Simulation summary

HSEsol gives HfMn2P2 (space group I4/mmm) a volume of 12.5 Å³/atom.
HSE predicts that triclinic NiPdPt₂Se₈ (space group #2) (remark: doubtful: it includes the strain energy of another functional's geometry) has a formation enthalpy of -0.38 eV atom⁻¹.
PBEsol+DMFT predicts that tetragonal AgCrNaO₄ (space group #82) has a largest local d moment surviving at long times in the paramagnet of 0.000 μ_B and an instantaneous d-shell moment (maximum over sites) of 1.686 μ_B.
PET-OMat-S (machine-learned potential) gives tetragonal CoGe₂Ni₃ (space group #99) (+2.4% biaxial strain in the (001) plane) a volume of 12.7 Å³/atom.
r²SCAN+D3(BJ) gives trigonal InSSbSe₂ (space group #156) (-0.5% uniaxial strain along [11-20]) a lattice parameter along the a axis of 3.948 angstrom, a unit-cell parameter c of 9.402 angstrom, a theoretical density of 5.604 g cm⁻³, an average nearest-neighbor distance of 2.719 angstrom, a distance from antimony to the closest atom in its first coordination shell of 2.749 angstrom and a maximum distance from Sb to its first-shell neighbors of 2.904 angstrom.
GGA-PBEsol gives Rh3Co13 (space group Cmm2) (-2% biaxial strain in the (010) plane) (remark: doubtful) a total energy per atom referenced to zero strain of 15.05 meV/atom.
r²SCAN predicts that Sc5AsTe4 (space group Immm) has a bulk modulus K of 69 GPa.
mBJ gives trigonal LaLuO₃ (space group #156) (+0.8% biaxial strain in the (11-20) plane) a hole effective mass (harmonic mean over directions) of 1.624 m_0.
r²SCAN+D3(BJ) gives triclinic C₁₈H₁₆N₄O₂ (space group #2) (remark: doubtful) an electron effective mass m* of 5.13 m_0.
PET-OMAD-S (machine-learned potential) gives orthorhombic N₂Sn₃Ta₂Zr₃ (space group #69) a lowest q = 0 optical phonon frequency ν_opt (minus sign if imaginary) of -66.28 cm⁻¹.
LDA predicts that cubic AlFe (space group #221) (-0.8% biaxial strain in the (111) plane) has a density of states N(E) averaged over approximately E_F ± 0.2 eV of 1.191 states/eV per atom, a Fermi velocity averaged over the Fermi surface of 3.108 10⁵ m/s, a spin polarization around the Fermi energy of -51.76 % and a maximum atom-resolved spin moment of 0.589 μ_B. In the lab, unstrained AlFe (Pm-3m) shows an ordered moment of 0 μB (for Fe).
LDA gives CuAlSSe (space group I212121) (+3% biaxial strain in the (010) plane, other dimensions held) a theoretical band-gap energy of 1.23 eV.
GGA-PBEsol predicts that orthorhombic Al₆Fe₅ (space group #71) (+0.5% biaxial strain in the (010) plane) has a lattice parameter along the a axis of 4.011 angstrom, a b-axis length of 5.870 angstrom, a unit-cell parameter c of 11.89 angstrom, a theoretical density of 5.233 g cm⁻³, an average nearest-neighbor distance of 2.439 angstrom and a distance from aluminum to the closest atom in its first coordination shell of 2.429 angstrom.
SevenNet-0 (machine-learned potential) gives tetragonal Ba₂Br₂MgS₂ (space group #139) (+1.2% biaxial strain in the (001) plane) a total energy per atom referenced to zero strain of 1.925 meV/atom and an avg. in-plane stress (+ = tension) of 0.821 GPa.
r²SCAN predicts that tetragonal Mo₈V (space group #139) has a volume of 15.4 Å³/atom.
optB88-vdW gives Ti (space group P6/mmm) a theoretical band-gap energy of 0.00 eV. Measurements on Ti (P63/mmc) find a band gap of 0 eV (a metal, no gap).